Calculations on Nb6ON5 (I4/mmm) with PBEsol yield a volume of 12 Å³/atom.
With PBEsol, we obtain for Rh3NiAl6 (P3m1) a volume of 15 Å³/atom.
Calculations on LaBrI2 (P2_1/m) with r2SCAN yield a volume of 37 Å³/atom.
Calculations on PtTe (P6_3/mmc) with PBEsol yield a volume of 21 Å³/atom. In the lab, it shows a volume of 19.93 Å³/atom (diffraction).
With PBEsol, we obtain for PbCd2ZnSe4 (Cm) a volume of 28 Å³/atom.
With SevenNet-l3i5 (machine-learned potential), we obtain for Co8Cu (I4/mmm) a volume of 11 Å³/atom.
With HSE06, we obtain for Mg3Pd5AuZn3 (Imm2) a volume of 15 Å³/atom.
Calculations on Ti3Cu2In3 (P-62m) with PBEsol yield a volume of 17 Å³/atom.
With r2SCAN, we obtain for BeSiSb2 (I-42d) a volume of 25 Å³/atom.
Calculations on half-Heusler HfRhAs (F-43m) with optB88-vdW yield a volume of 19 Å³/atom.
With MACE-MPA-0 (machine-learned potential), we obtain for MnPt6Ni5 (P2/m) a volume of 14 Å³/atom.
With PBEsol, we obtain for HfGaAl (P4/nmm) a volume of 17 Å³/atom.
Calculations on YScPd2Ga2 (P-3m1) with r2SCAN yield a volume of 19 Å³/atom.
With PET-OMat-S+D3(BJ) (machine-learned potential), we obtain for SrScAgSe3 (Cmcm) a volume of 23 Å³/atom.
With MS1, we obtain for CaMg3Nb2N6 (P1) a volume of 13 Å³/atom.
Calculations on Sc2CrO6 (I-42m) with PBEsol yield a volume of 11 Å³/atom.
Calculations on Fe2Pd5Pt (I4/mmm) with EAM (force field) yield a volume of 14 Å³/atom.
Calculations on Ba3Lu4O9 (R3) with PBEsol yield a volume of 16 Å³/atom. As measured, it has a volume of 16.24 Å³/atom (diffraction).
Calculations on Ba3ScO (Pm-3m) with r2SCAN yield a volume of 35 Å³/atom.
Calculations on PdNi2Si2 (P4/mbm) with PET-OMat-S (machine-learned potential) yield a volume of 12 Å³/atom.
Calculations on Sr2ZnNAs (P2_1/m) with PET-OMAD-S (machine-learned potential) yield a volume of 22 Å³/atom.
With PET-OMat-S (machine-learned potential), we obtain for Nb3MoCo3 (P6mm) a volume of 14 Å³/atom.
With PET-MAD-S 1.6 (machine-learned potential), we obtain for MgZnCdS2Se (Cc) a volume of 23 Å³/atom.
Calculations on ordered Mn3Si0.25Ge0.75 (Pm-3m) with PBEsol (remark: doubtful) yield a volume of 11 Å³/atom.
Calculations on VPt4Pd2 (C2/m) with r2SCAN yield a volume of 15 Å³/atom.
Calculations on BaPbTa15O32 (R3) with HSEsol yield a volume of 12 Å³/atom.
With TPSSh, we obtain for Sc2AgAuSn2S8 (Imm2) a volume of 22 Å³/atom.
Calculations on ordered PbS0.5Se0.5 (I4_1/amd) with r2SCAN yield a volume of 28 Å³/atom.
Calculations on AgAu5In2 (C2) with r2SCAN yield a volume of 18 Å³/atom.
Calculations on CrInSe3 (Cmc2_1) with rev-vdW-DF2 yield a volume of 24 Å³/atom.
Calculations on Ta5W3 (R32) with r2SCAN yield a volume of 18 Å³/atom.
Calculations on RuPdP (F-43m) with r2SCAN yield a volume of 14 Å³/atom.